r²SCAN run on trigonal Hf₃Pt₂CuInSn₂(101̄2) surface (P3m1) (remark: may be polar) finished: surface energy σ = 1.95 J/m²
r²SCAN run on RuPt4Ga2 (Ibam) finished: ρ = 16.11 g/cm^3, ΔE vs. competing phases = 163 meV atom⁻¹, cohesion energy = 5.29 eV/atom, density of states at the Fermi energy = 0.46 per eV per atom
r²SCAN run on CaMg2AsP (Pnma) finished: mean atomic volume = 22.9 Å3/atom
r²SCAN run on orthorhombic AlTaO₄ (Cmmm) finished: mean atomic volume = 10.3 Å3/atom [expt.: AlTaO4 (C2/m): volume 11.73 Å³/atom (diffraction)]
r²SCAN run on Mn7Si2B6 (I-4m2) finished: mean atomic volume = 8.9 Å3/atom
r²SCAN run on MAB phase Mo₂AlB₂ finished: calculated band gap Eg = 0.00 eV
r²SCAN run on monoclinic LiCuSnS₃ (Cc) finished: net magnetic moment μ = 0.00 Bohr magnetons per atom
r²SCAN+rVV10 run on hexagonal BaLa₂O₄(101̄2) surface (P6₃mc) finished: surface energy σ = 1.06 J/m²
r²SCAN+U run on Chinese blue (BaCuSi₄O₁₀) finished: mean atomic volume = 14.2 Å3/atom [expt.: volume 13.98 Å³/atom (diffraction)]
r²SCAN run on cubic Ni₃TeO₆ (Ia3̄) finished: formation energy per atom = -1.14 eV/atom [expt.: Ni3TeO6 (R3): formation enthalpy -1265 kJ/mol, or -1.311 eV/atom (powder, 298 K, transpiration vapour pressure)]
r²SCAN run on ThZrAs2 (R-3m) finished: shear elastic modulus = 52 GPa, E-modulus = 135 GPa
r²SCAN+rVV10 run on KCu3Ge4Si3S12 (P-43n) finished: net magnetic moment μ = 0.00 Bohr magnetons per atom
r²SCAN run on triclinic KSc₁₇Se₂₅ (P1) finished: shear elastic modulus = 37 GPa, E-modulus = 91 GPa
r²SCAN run on hexagonal Ho₃Ac(OH)₁₂ (P6̄) finished: formation energy per atom = -2.09 eV/atom
r²SCAN run on tetragonal Ta₁₉Nb₄Pb₂ (P4/mmm) finished: formation energy per atom = 0.02 eV/atom
r²SCAN+U run on Co8O9 (P3m1) finished: mean atomic volume = 11.4 Å3/atom
HSE06 run on Zr2N2Te (Pnma) finished: calculated band gap Eg = 0.70 eV
r²SCAN+rVV10 run on monoclinic NaSr₄GaAs₂Te₃ (C2/c) finished: net magnetic moment μ = 0.00 Bohr magnetons per atom
r²SCAN run on triclinic Li₄Ca₃Si₂N₆ (P1̄) finished: mean atomic volume = 11.1 Å3/atom
r²SCAN run on Heusler Co₂NbAl(111) surface (Fm3̄m) finished: WF = 4.55 eV
r²SCAN+rVV10 run on cubic Th₂InSb (Fm3̄m) finished: formation energy per atom = -0.48 eV/atom
r²SCAN+U run on monoclinic wolframite-type CuWO₄ finished: mean atomic volume = 10.9 Å3/atom [expt.: CuWO4 (P-1): volume 11.02 Å³/atom (diffraction)]
r²SCAN run on hexagonal ordered Ta₀.₂₅Nb₀.₇₅N (P6̄m2), dilute-limit Cu incorporation finished: Cu solution enthalpy = 2.53 eV, solution energy of Cu at the solubility limit = 2.53 eV, Cu impurity relaxation volume Ω_rel = -2.3 Å3
r²SCAN+rVV10 run on Ge4SiS6 (Cc) finished: mean atomic volume = 23.7 Å3/atom